WMo3Se4Te4 (Cm, monoclinic), atomically thin sheet, number of layers: 1 | PET-OMat-S+D3(BJ) (machine-learned potential) | cleavage energy E_cl 0.6 J/m2
intermetallic Pd4CuAl3 (P4/mmm, tetragonal), neutral Pd vacancy (8-fold site), 32 atoms per supercell | DFT (r2SCAN) | average DOS within approximately ±0.4 eV of the Fermi level 0.315 states/eV per atom
ScRhCoIn (F-43m), (110) surface, 4.4 Å film | hybrid DFT (HSE06) (remark: doubtful: it includes the strain energy of another functional's geometry) | surface formation energy 1.7 J/m2
Zn2GeSiN4 (Pm), neutral Zn vacancy (4-fold site), 32-atom cell, from the pure elements | DFT (r2SCAN) | defect formation enthalpy ΔH_f 4.5 eV
KGeF3 (P2_1/m, monoclinic), neutral K self-interstitial, 30 atoms per supercell | DFT-PBEsol | calculated max. energy gap near E_F 2.891 eV | calculated occupied-unoccupied gap 0.174 eV
kesterite Cu2ZnGeTe4, Ir substitutional on Cu (site 2 of 2), 1-in-8 replacement | DFT (r2SCAN) | lattice parameter a 6.038 Å | cell parameter along the c axis 12.01 Å | average nearest-neighbor distance at the 4-coordinate dopant site 2.537 Å | relative change in volume per atom 0.581 %
Sc2S3 (Fddd) | HISS | calculated max. energy gap near E_F 2.471 eV | calculated occupied-unoccupied gap 2.471 eV; vs experiment: band gap = 2.53 eV (powder, diffuse reflection spectroscopy)
Nb2Ru3Al (P4/mmm) | r2SCAN+D3(BJ)+SOC | average DOS within approximately ±0.2 eV of the Fermi level 0.743 states/eV per atom
TlTaSe3 (Pnma), (001) surface, 7.4 Å film | PET-OMAD-S (machine-learned potential) | surface formation energy 0.1 J/m2
Sr2CuO2Br (R-3m), (11-20) surface, 4.0 Å film | r2SCAN+SOC | E_vac − E_VBM 3.3 eV
CrWN2 (chromium tungsten nitride) (R3m, rhombohedral), (11-20) facet, film thickness 7.1 Å | DFT-PBEsol (remark: not the ground state; doubtful) | vacuum work function 4.5 eV
SbVS4 (P2/m, monoclinic), atomically thin sheet, 3 ML | rev-vdW-DF2 (remark: doubtful) | average DOS within approximately ±0.2 eV of the Fermi level 0.332 states/eV per atom